Simulation summary

1. LaMnO₆Sb [P312]: r²SCAN net spin moment 0.0 μB per atom
2. LaAl4 [I4/mmm]: r²SCAN net spin moment 0.0 μB per atom
3. CaCu₃Ge₄O₁₂ [Im3̄]: r2SCAN+U net spin moment 0.1 μB per atom
4. AlBa₃O₅ [I4/mcm]: r²SCAN net spin moment 0.1 μB per atom
5. Al₃MnY₂ [R3̄m]: r²SCAN net spin moment 0.6 μB per atom
6. I₆VZr [P3̄1m]: r2SCAN+D4 net spin moment 0.0 μB per atom
7. Ti4CoSb2 [I4/mcm]: r²SCAN (remark: the magnetic order is undecided) net spin moment 0.0 μB per atom
8. CeSi (cerium monosilicide) [Pnma]: r²SCAN (remark: the magnetic order is undecided) net spin moment 0.7 μB per atom [measured: saturation moment per atom 0.875 μB (orthorhombic FeB-type, single crystal)]
9. spinel MnFe2O4 [Fd-3m]: r2SCAN+U net spin moment 0.7 μB per atom [measured: saturation moment per atom 0.714 μB (spinel)]
10. KAsF₆ (potassium hexafluoroarsenate) [R3̄]: r²SCAN net spin moment 0.0 μB per atom
11. Fe₈Hf₃Mn [R3m]: r²SCAN net spin moment 1.6 μB per atom
12. CdCl₂ (cadmium chloride) [R3̄m]: rev-vdW-DF2 net spin moment 0.0 μB per atom
13. Ca₂MnO₄ (dicalcium manganate) [I4/mmm]: r²SCAN net spin moment 0.0 μB per atom
14. TiO(SO₄) (titanium oxysulfate) [P2₁2₁2₁]: r²SCAN net spin moment 0.0 μB per atom
15. BaSb2Se4 [P21/c]: r²SCAN net spin moment 0.0 μB per atom
16. Bi₂FeGaO₆ [P1]: r²SCAN net spin moment 0.0 μB per atom
17. F₇GdZr [P2₁]: r2SCAN+rVV10 (remark: the magnetic order is undecided) net spin moment 0.0 μB per atom
18. Cu2Al2TeS3 [C2]: r²SCAN net spin moment 0.0 μB per atom
19. Cr₂Te₄V [C2/m]: r2SCAN+rVV10 net spin moment 1.3 μB per atom
20. Li2CrO4 [R-3]: r2SCAN+U net spin moment 0.0 μB per atom
21. InSrY [Pnma]: r²SCAN net spin moment 0.0 μB per atom
22. B₂Cu₂SSe₃ [C2]: r²SCAN net spin moment 0.0 μB per atom
23. Li2Ti3O7 [P21/m]: r²SCAN net spin moment 0.0 μB per atom
24. Pt₄Si [Pbcm]: r²SCAN net spin moment 0.0 μB per atom
25. CuK₆O₈Si₂ [P1̄]: r2SCAN+rVV10 net spin moment 0.0 μB per atom
26. BaHBr (barium hydride bromide) [P4/nmm]: r²SCAN net spin moment 0.0 μB per atom
27. LaPdAl3 [I4mm]: r²SCAN net spin moment 0.0 μB per atom
28. Nb3MoRu [I4mm]: r2SCAN+rVV10 net spin moment 0.0 μB per atom
29. GdGe₂KZn₂ [P6₃/mmc]: r²SCAN (remark: the magnetic order is undecided) net spin moment 0.0 μB per atom
30. Mg₂Pd₅ [C2/m]: r²SCAN net spin moment 0.0 μB per atom
31. juangodoyite Na2Cu(CO3)2 [P21/c]: r2SCAN+rVV10 (remark: the magnetic order is undecided) net spin moment 0.1 μB per atom
32. CaCsN₃O₆ [R3]: r²SCAN net spin moment 0.0 μB per atom